First-principles data

crystal  space group  case  functional  remark  result  measured
GaS  -  two-dimensional crystal, -0.8% in-plane uniaxial strain perpendicular to the shortest lattice vector  HSE06@PBE  -  calculated smallest direct gap 3.497 eV  -
KCrSe2  R-3m  -  PET-OMat-S (machine-learned potential)  -  volume 24.0 Å³/atom  -
trigonal K₂PtC₂  P-3m1  -  PBEsol  -  lowest optical phonon at the zone centre (negative if imaginary) 55.31 cm⁻¹  -
Ba3RuFeO6  R-3c  -  r2SCAN  -  calculated gap between filled and empty bands at the mesh's k-points, which can be wider than the band gap (0 if under 0.1 eV) 0.00 eV  -
BC8 Si  -  -  PBE  -  volume 18.7 Å³/atom  volume 18.26 Å³/atom (diffraction)
trigonal PbSi₅C₃Ge₃  P3m1  -  PBE  -  density 4.819 g/cm³; mean distance to the nearest neighbour 2.093 Å; lattice constant a 3.625 Å; lattice constant c 18.22 Å; mean distance from the Pb site to its 3 nearest neighbours 2.276 Å  -
trigonal HgCdSeTe  P3m1  -  LDA  -  bulk modulus 58 GPa  -
tetragonal SiS2  I-42d  -0.75% biaxial strain in the (001) plane  LDA  -  energy relative to the unstrained cell 0.188 meV/atom; mean in-plane stress, positive in tension -0.142 GPa  -
hexagonal Cu₂SnPd  P-6m2  cell parameters taken from Cu₂SnBi  PBE  doubtful  mean Fermi velocity 6.236 10⁵ m/s  -
MoIrSi  F-43m  -  PBE  -  elastic constant C44 81.36 GPa; Poisson's ratio (Hill average) 0.363; longitudinal speed of sound in a polycrystal 5.422 km/s; transverse speed of sound in a polycrystal 2.517 km/s; elastic Debye temperature 330.0 K  -
CdZnSe2  R3m  +3% biaxial strain in the (0001) plane  PW91  -  lowest optical phonon at the zone centre (negative if imaginary) 43.72 cm⁻¹  -
tetragonal Fe₂Co₃Pd₃  P4mm  -  PBEsol  -  volume 12.3 Å³/atom  -
monoclinic Li₃Co₂AuO₆  C2/m  -  SevenNet-0 (machine-learned potential)  doubtful: it relaxed to a cell whose proportions differ from the given one's by over 8%  shear modulus (Hill average) 35.23 GPa; Young's modulus (Hill average) 92.02 GPa  -
monoclinic ordered Sc₀.₅In₀.₅N  C2/m  +1.6% (001) biaxial strain, out-of-plane dimension fixed  PBEsol  -  mean electron effective mass 0.14 m_e  -
cubic WSe₃  Pm-3m  -  PBE  -  density of states within about 0.2 eV of the Fermi level 0.720 states/eV per atom; mean Fermi velocity 5.651 10⁵ m/s  -
InGaCuO4  R3m  -1.5% uniaxial strain along [11-20]  PBE  -  lattice constant a 3.435 Å; lattice constant c 24.99 Å; density 6.158 g/cm³; mean distance to the nearest neighbour 1.996 Å; shortest distance from Cu to its first shell of neighbours 1.981 Å; longest distance from Cu to its first shell of neighbours 2.180 Å  -